Calculated properties

Formula & Space group & Case & Theory & Cell volume per atom [Å³/atom] & measured \\
\hline
triclinic Y3CuSe6 & P-1 & +1% uniaxial strain parallel to [001] & DFT-HSE06 & 25 & - \\
Al3B3Sb4As2 & P3m1 & -1.6% biaxial strain in the (0001) plane & DFT-r2SCAN & 21 & - \\
rhombohedral BaMgSeSO8 & R3 & at 10 gigapascals & DFT-r2SCAN & 12 & - \\
tetragonal Pb2CdSSe2 & I4mm & - & PET-OMAD-S (machine-learned potential) & 26 & - \\
tetragonal Mo2Au & I4/mmm & at 5 gigapascals & DFT-r2SCAN & 16 & - \\
orthorhombic TiMoGe2Si2 & F222 & - & DFT-PBEsol & 14 & - \\
2H-cuprous aluminate & P63/mmc & +1% biaxial strain parallel to (10-10) & DFT-PBEsol & 10 & unstrained CuAlO2 (P63/mmc): volume = 9.99 Å³/atom (diffraction) \\
orthorhombic LaNiSn2 & Cmcm & +0.8% biaxial strain parallel to (001) & DFT-r2SCAN & 24 & - \\
tetragonal TaCu2Al & P4/mmm & - & DFT-r2SCAN & 14 & - \\
hcp argon & P63/mmc & at 1 gigapascals & DFT (LDA) & 27 & - \\
orthorhombic Mo3Pt5 & Pbam & - & DFT-HSE06 & 15 & - \\
tetragonal WPt5 & P4/mmm & at 8 gigapascals & OFR2 & 15 & - \\